Calculated properties

Q: What does DFT (LDA) give for zinc-blende AlN?
A: The atomic volume is 10 Å^3/atom.
As measured, AlN (P63mc) has a volume of 10.43 Å³/atom (diffraction).

Q: What does DFT-r2SCAN give for cubic Rb₂Te?
A: The atomic volume is 52 Å^3/atom.